DFT results

DFT-r2SCAN predicts that intermetallic CuIn$_{2}$ [P-3m1] (under 4 GPa) has a density of states within about 0.2 eV of the Fermi energy of 0.302 states/eV per atom and a ⟨v$_{F}$⟩ of 11.67 10⁵ m/s.

DFT-PBE gives intermetallic TiWAl$_{6}$ [P4/mmm] ((001) in-plane biaxial strain of -0.8%) a density of states within about 0.2 eV of the Fermi energy of 0.334 states/eV per atom, a strain energy E$_{s}$ of 1.960 meV per atom and a ⟨σ$_{∥}$⟩ (tension positive) of -2.537 GPa.

MS2 predicts that A7 Sb (remark: doubtful) has a density of states within about 0.2 eV of the Fermi energy of 0.112 states/eV per atom.

DFT (LDA) gives hafnium niobium nitride (Hf$_{3}$NbN$_{4}$) [R-3m] a density of states within about 0.2 eV of the Fermi energy of 0.345 states/eV per atom.

WC gives a sheet of niobium telluride (NbTe$_{2}$) (using the VTe$_{2}$ cell parameters) (remark: doubtful) a density of states within about 0.2 eV of the Fermi energy of 0.805 states/eV per atom.

r2SCAN+rVV10 predicts that cadmium tin oxide (CdSn$_{3}$O$_{4}$) [Pmm2] (under 6 GPa) (remark: doubtful) has a density of states within about 0.2 eV of the Fermi energy of 0.093 states/eV per atom.

revPBE+D3(BJ) predicts that Al$_{2}$InN$_{2}$As [P3m1] has a density of states within about 0.2 eV of the Fermi energy of 0.174 states/eV per atom.

DFT-r2SCAN gives cobalt platinum palladium silicide (Co$_{2}$PtPdSi$_{2}$) [P-4m2] a density of states within about 0.2 eV of the Fermi energy of 0.470 states/eV per atom.

DFT-r2SCAN gives hafnium nitride (HfN) [P6$_{3}$/mmc] (+3.6% uniaxial strain parallel to [0001]) a density of states within about 0.2 eV of the Fermi energy of 0.290 states/eV per atom, a strain energy E$_{s}$ of 24.03 meV per atom and a uniaxial stress σ (positive in tension) of 18.04 GPa.

DFT-PBE predicts that intermetallic Ti$_{3}$Sn [Cmcm] ((010) in-plane biaxial strain of +2%) has a density of states within about 0.2 eV of the Fermi energy of 1.093 states/eV per atom, a strain energy E$_{s}$ of 6.099 meV per atom and a ⟨σ$_{∥}$⟩ (tension positive) of 1.468 GPa.

rev-vdW-DF2 gives tantalum vanadium carbide (Ta$_{2}$VC$_{3}$) [Immm] ((100) in-plane biaxial strain of -1.5%) a density of states within about 0.2 eV of the Fermi energy of 0.405 states/eV per atom.

DFT-PBE predicts that CaCu5-type LaCo5 [P6/mmm] has a density of states within about 0.2 eV of the Fermi energy of 1.676 states/eV per atom, a spin polarisation of the electronic states near the Fermi level of -81.14 % and a maximum site-projected spin moment of 1.497 μ_B. In experiments on LaCo5 (P6/mmm), the ordered moment is 1.6 μB (for Co, 293 K, time-of-flight neutron powder diffraction).

revPBE predicts that HfTaO4 [R-3m] has a density of states within about 0.2 eV of the Fermi energy of 0.884 states/eV per atom.

DFT-PBE predicts that tantalum tungsten carbide (Ta$_{3}$WC$_{4}$) [R-3m] has a density of states within about 0.2 eV of the Fermi energy of 0.338 states/eV per atom.

optB88-vdW gives barium lead niobium oxide (BaPbNb$_{2}$O$_{6}$) [P4/mmm] a density of states within about 0.2 eV of the Fermi energy of 0.301 states/eV per atom.

DFT-r2SCAN gives BaY2Zr [P-6m2] a density of states within about 0.2 eV of the Fermi energy of 1.117 states/eV per atom.

rev-vdW-DF2 predicts that WNbS$_{2}$Te$_{2}$ [P3m1] (-3% uniaxial strain parallel to [11-20]) has a density of states within about 0.2 eV of the Fermi energy of 0.673 states/eV per atom.

vdW-DF-cx predicts that 1T-TiSe2 [P-3m1] (-0.5% biaxial strain in the (0001) plane) has a density of states within about 0.2 eV of the Fermi energy of 0.287 states/eV per atom, a ⟨v$_{F}$⟩ of 3.816 10⁵ m/s, a strain energy E$_{s}$ of 0.542 meV per atom and a ⟨σ$_{∥}$⟩ (tension positive) of -0.713 GPa.

DFT (LDA) predicts that Sc$_{4}$GeAlC$_{2}$ [P-6m2] (-1.5% uniaxial strain parallel to [0001]) has a density of states within about 0.2 eV of the Fermi energy of 0.468 states/eV per atom.

DFT-PBE gives tantalum aluminum carbide (Ta$_{5}$Al$_{2}$C$_{3}$) [R-3m] ((0001) in-plane biaxial strain of -2%) a density of states within about 0.2 eV of the Fermi energy of 0.156 states/eV per atom, a strain energy E$_{s}$ of 16.36 meV per atom and a ⟨σ$_{∥}$⟩ (tension positive) of -9.808 GPa.

DFT (LDA) predicts that WTiS3Se [P3m1] (at 3 GPa) has a density of states within about 0.2 eV of the Fermi energy of 0.290 states/eV per atom.

PBE+D3(BJ) predicts that MoNbS$_{2}$Se$_{2}$ [Cm] has a density of states within about 0.2 eV of the Fermi energy of 0.532 states/eV per atom.

WC gives ZrSi [Cmmm] a density of states within about 0.2 eV of the Fermi energy of 0.477 states/eV per atom and a ⟨v$_{F}$⟩ of 4.352 10⁵ m/s.

rev-vdW-DF2 predicts that lanthanum ruthenium aluminum oxide (La$_{2}$RuAlO$_{6}$) [P4/mmm] (under 12 GPa) has a density of states within about 0.2 eV of the Fermi energy of 0.341 states/eV per atom and a maximum site-projected spin moment of 0.000 μ_B.

DFT-PBE gives intermetallic PdAg$_{3}$Cu$_{2}$Sn$_{2}$ [Pm] ((100) in-plane biaxial strain of +0.5%) a density of states within about 0.2 eV of the Fermi energy of 0.312 states/eV per atom.

BLYP predicts that intermetallic Co$_{3}$Pt$_{2}$Cu$_{3}$ [P-4m2] (+1.5% uniaxial strain parallel to [001]) has a density of states within about 0.2 eV of the Fermi energy of 1.058 states/eV per atom, a spin polarisation of the electronic states near the Fermi level of -65.29 % and a maximum site-projected spin moment of 1.731 μ_B.

DFT-PBE gives intermetallic TiNbMo$_{4}$ [P2/m] (under 3 GPa) a density of states within about 0.2 eV of the Fermi energy of 0.758 states/eV per atom.

DFT-PBEsol gives Nb2ZrO6 [Immm] (-1.5% biaxial strain in the (001) plane) a density of states within about 0.2 eV of the Fermi energy of 0.977 states/eV per atom.

DFT (LDA) predicts that In$_{5}$N$_{2}$As$_{3}$ [R3m] (+0.8% uniaxial strain parallel to [0001]) has a density of states within about 0.2 eV of the Fermi energy of 0.156 states/eV per atom.

DFT-PBEsol predicts that strontium titanium ruthenium oxide (Sr$_{2}$TiRuO$_{6}$) [P4/mmm] ((001) in-plane biaxial strain of +0.8%) has a density of states within about 0.2 eV of the Fermi energy of 0.368 states/eV per atom, a strain energy E$_{s}$ of 1.698 meV per atom and a ⟨σ$_{∥}$⟩ (tension positive) of 3.146 GPa.

DFT-PBE gives zirconium hydride (ZrH$_{2}$) [I4/mmm] (using the TiH$_{2}$ cell parameters) a density of states within about 0.2 eV of the Fermi energy of 0.234 states/eV per atom, a single-crystal elastic constant C11 of 382.6 GPa, a single-crystal elastic constant C12 of 299.2 GPa, a single-crystal elastic constant C13 of 326.2 GPa, a single-crystal elastic constant C33 of 257.7 GPa and a single-crystal elastic constant C44 of -17.47 GPa.

DFT-PBEsol predicts that titanium tantalum niobium nitride (TiTaNbN$_{3}$) [Imm2] (+3.6% shear deformation between [010] and [100]) has a density of states within about 0.2 eV of the Fermi energy of 0.424 states/eV per atom, a strain energy E$_{s}$ of 4.897 meV per atom and a τ$_{shear}$ of 4.253 GPa.